DFT results

## NiAl16Hf7O40 (nickel aluminum hafnium oxide) (P1, #1)
r2SCAN0 results
largest atomic moment: 2.14 μB
magnetisation: 0.07 T

## Gd7Cu16ZnO32 (gadolinium copper zinc oxide) (P1, #1)
HSE06 hybrid DFT results
remark: the magnetic order is undecided
largest atomic moment: 6.91 μB
magnetisation: 1.06 T
lead of parallel spins over the best other order: 0.0 meV per magnetic atom

## intermetallic Ni2Pt7 (I4/mmm, #139)
r2SCAN meta-GGA results
largest atomic moment: 1.11 μB
magnetisation: 0.42 T
size of the spin polarisation at Fermi level: 34 %
lead of parallel spins over the best other order: 16 meV per magnetic atom

## ScIrMo2O8 (scandium iridium molybdenum oxide) (Immm, #71)
r2SCAN+U results
largest atomic moment: 0.60 μB
magnetisation: 0.00 T
lead of parallel spins over the best other order: -15.7 meV per magnetic atom

## Ni8Al15SiO32 (Cmm2)
r2SCAN meta-GGA results
remark: the magnetic order is undecided
largest atomic moment: 1.63 μB
magnetisation: 0.16 T
size of the spin polarisation at Fermi level: 97 %
lead of parallel spins over the best other order: -5 meV per magnetic atom

## LiCuNi2V2O8 (C2/m, #12)
r2SCAN+rVV10 results
largest atomic moment: 1.63 μB
magnetisation: 0.00 T
lead of parallel spins over the best other order: -7 meV per magnetic atom

## Ba16GdSc15O40 (barium gadolinium scandium oxide) (Pm, #6)
r2SCAN meta-GGA results
remark: the magnetic order is undecided
largest atomic moment: 6.83 μB
magnetisation: 0.07 T
lead of parallel spins over the best other order: 0.0 meV per magnetic atom

## intermetallic La12ZrPd12Sn11 (Amm2, #38)
r2SCAN meta-GGA results
largest atomic moment: 0.15 μB
magnetisation: 0.01 T
size of the spin polarisation at Fermi level: 7 %
lead of parallel spins over the best other order: 13 meV per magnetic atom

## CaSc22TcSe24S24 (P1, #1)
r2SCAN meta-GGA results
remark: the magnetic order is undecided
largest atomic moment: 2.00 μB
lead of parallel spins over the best other order: -1 meV per magnetic atom

## Sr2Ru3O8 (C2/m)
r2SCAN+rVV10 results
largest atomic moment: 1.09 μB
magnetisation: 0.00 T
lead of parallel spins over the best other order: -69 meV per magnetic atom

## FeVSi2O6 (Pbcn, #60)
r2SCAN+U results
largest atomic moment: 3.33 μB
magnetisation: 0.00 T
lead of parallel spins over the best other order: -56 meV per magnetic atom

## Ta2FeOsAl2 (P4/mmm)
r2SCAN meta-GGA results
remark: the magnetic order is undecided
largest atomic moment: 1.98 μB
magnetisation: 0.25 T
size of the spin polarisation at Fermi level: 13 %
lead of parallel spins over the best other order: 0.0 meV per magnetic atom

## spinel iron orthogermanate
r2SCAN+U results
largest atomic moment: 3.48 μB
magnetisation: 0.00 T
lead of parallel spins over the best other order: -3 meV per magnetic atom
experimental value: ordered moment 4.05 μB (for Fe, 1.8 K, neutron powder diffraction)

## SrVSi2O6 (C2/c)
r2SCAN+U results
largest atomic moment: 2.26 μB
magnetisation: 0.00 T
lead of parallel spins over the best other order: -37.8 meV per magnetic atom

## Co2Ru (Cmcm)
r2SCAN meta-GGA results
largest atomic moment: 1.73 μB
magnetisation: 0.00 T
size of the spin polarisation at Fermi level: 0.00 %
lead of parallel spins over the best other order: -25.1 meV per magnetic atom

## TcSi23O48 (C2)
PBE0 results
remark: the magnetic order is undecided
largest atomic moment: 1.50 μB
magnetisation: 0.04 T

## intermetallic Hf7Ti2Bi6 (P-3c1, #165)
r2SCAN meta-GGA results
largest atomic moment: 0.76 μB
magnetisation: 0.00 T
size of the spin polarisation at Fermi level: 0.00 %
lead of parallel spins over the best other order: -20 meV per magnetic atom

## Sr4Fe4O11 (strontium iron oxide) (Cmmm, #65)
r2SCAN+U results
largest atomic moment: 3.84 μB
magnetisation: 0.00 T
lead of parallel spins over the best other order: -119 meV per magnetic atom
experimental value: ordered moment 3.55 μB (orthorhombic oxygen-vacancy-ordered perovskite, powder, for Fe, neutron diffraction)

## La3MnW5ReO24 (P1)
r2SCAN meta-GGA results
remark: the magnetic order is undecided
largest atomic moment: 4.24 μB
magnetisation: 0.12 T
lead of parallel spins over the best other order: -1 meV per magnetic atom

## U4N7 (Fd-3m)
r2SCAN+rVV10 results
largest atomic moment: 1.12 μB
magnetisation: 0.24 T
lead of parallel spins over the best other order: 21 meV per magnetic atom

## BaZr2IrTe6 (C2/m)
r2SCAN meta-GGA results
largest atomic moment: 0.30 μB
magnetisation: 0.00 T
lead of parallel spins over the best other order: -6 meV per magnetic atom

## RbMoS2 (P21/m)
r2SCAN meta-GGA results
largest atomic moment: 1.54 μB
magnetisation: 0.00 T
lead of parallel spins over the best other order: -87 meV per magnetic atom

## TiRe3N6 (titanium rhenium nitride) (P63/mcm, #193)
r2SCAN meta-GGA results
remark: the magnetic order is undecided
largest atomic moment: 0.22 μB
magnetisation: 0.00 T
size of the spin polarisation at Fermi level: 0.00 %
lead of parallel spins over the best other order: -1 meV per magnetic atom

## intermetallic ZrV26 (Im-3m, #229)
r2SCAN meta-GGA results
largest atomic moment: 1.18 μB
magnetisation: 0.00 T
size of the spin polarisation at Fermi level: 0.00 %
lead of parallel spins over the best other order: -36 meV per magnetic atom